Computed values

## Ti₃HfO₈ in Cmmm, orthorhombic, ε_biax = +1% in the (001) plane, all other strains zero
DFT-LDA results
calculated energy band gap: 1.90 eV

## MoW₃Si₈ in C2/m, monoclinic, ε_biax = -3% in the (010) plane
PET-OMat-S (machine-learned potential) results
strain-induced change in total energy: 44.83 meV/atom
mean in-plane normal stress in the tension-positive convention: -18.91 GPa

## In2S2Se in P-3m1
r2SCAN+rVV10 results
remark: doubtful: it includes the strain energy of another functional's geometry
heat of formation: -0.50 eV per atom

## MoWS₃Se in P3m1, trigonal, ε_biax = -1.5% in the (0001) plane
PET-OMAD-S+D3(BJ) (machine-learned potential) results
volume per atom: 16.5 Å^3/atom

## HfCs₂Cl₃Br₃ in R3m, rhombohedral, external pressure of 3 GPa
DFT (r2SCAN) results
calculated E_g (direct): 3.671 eV

## Sn₂Cu₃In₃ in Pmm2, orthorhombic
MACE-MPA-0 (machine-learned potential) results
volume per atom: 21.5 Å^3/atom

## Zr in Ibam
DFT (r2SCAN) results
calculated energy band gap: 0.00 eV
measured: Zr (P63/mmc): band gap = 0 eV (a metal, no gap)

## stishovite (SiO2) in P42/mnm, at 5 GPa
PET-OMat-S (machine-learned potential) results
G_VRH: 197.8 GPa
E_VRH: 483.4 GPa
C11: 391.0 GPa
C12: 211.9 GPa
C13: 191.2 GPa
C33: 712.2 GPa
measured: SiO2 (P42/mnm) at ambient pressure: Young's modulus = 536.2 GPa (single crystal, Hill average of measured single-crystal constants), C12 = 199 GPa (single crystal, Brillouin scattering); SiO2 (stishovite (rutile structure), P42/mnm) at ambient pressure: shear modulus = 220 GPa (298 K, isotropic average), C11 = 453 GPa (298 K), C13 = 203 GPa (298 K), C33 = 776 GPa (298 K)